First-principles data

| Compound | Space group | System | Theory | Remark | Result | measured |
|---|---|---|---|---|---|---|
| GeS (germanium(II) sulfide) | No. 160 | (11-20) surface, 11.3 Å thick layer | PBEsol | - | E_vac − E_CBM 4.09 eV | GeS (Pnma): electron affinity = 4.11 eV (photoemission ionisation energy minus band gap) |
| Ti2CSi | No. 26 | - | PBEsol | - | DOS within ~0.2 eV of E_F 0.262 states/eV per atom; arithmetic mean of the Voigt and Reuss shear moduli 136.6 GPa; modulus of elasticity (Hill average) 334.8 GPa; ν_VRH 0.225; longitudinal wave speed c_L in a polycrystal 8.905 km s⁻¹; v_t (polycrystal) 5.302 km s⁻¹ | - |
| TiAl (titanium monoaluminide) | No. 187 | (11-20) surface, 8.6 Å thick layer | PBE | - | γ_surf 1.50 J m⁻² | - |
| Co4NiPt2Cu5 | No. 25 | - | PET-OMat-S (machine-learned potential) | - | bulk modulus 173 GPa | - |
| MgScGe2 | Amm2 | Na substituting for Sc, 14.3% Na | SCAN | - | DOS within ~0.4 eV of E_F 0.415 states/eV per atom | - |
| AlB2-type ScB2 | P6/mmm | - | AM05 | doubtful: it includes the strain energy of another functional's geometry | formation energy from the elements -0.94 eV/atom | formation enthalpy = -307 kJ/mol, or -1.06 eV/atom (298 K, solute-solvent drop calorimetry) |
| (010) ordered Mg0.5Zn0.5O surface | No. 12 | 6.0 Å thick layer | PBEsol | - | theoretical band gap 1.05 eV | Mg0.5Zn0.5O (alloy): band gap = 4.5 eV (film, metastable solid solution) |
| GeSb2Se2Te2 | No. 160 | V(Sb)^{0} center (next to 6 Se), 28 atoms per supercell, pure elements as reference | LDA | doubtful: it includes the strain energy of another functional's geometry | E_form 1.58 eV | - |
| ScGaAl2O6 | No. 146 | V(O)^{0} center (site 2 of 2), 40 atoms per supercell, pure elements as reference | SevenNet-0+D3(BJ) (machine-learned potential) | - | E_form 7.08 eV | - |
| ordered ScIn0.5Ga0.5O3 | No. 146 | Cd(Ga) center, 1 out of 4 | PBEsol | - | net spin magnetization integrated over the cell 0.998 μ_B; max. atomic spin moment m_s 0.106 μ_B | - |
| (010) Hf2NbTi2C5 surface | No. 44 | 8.9 Å thick layer | PBEsol | - | work function 4.05 eV | - |
| (010) monoclinic hafnium(IV) oxide surface | No. 14 | 10.4 Å thick layer | PBE | - | E_vac − E_CBM 1.89 eV | HfO2 (phase not stated): electron affinity = 2.5 eV |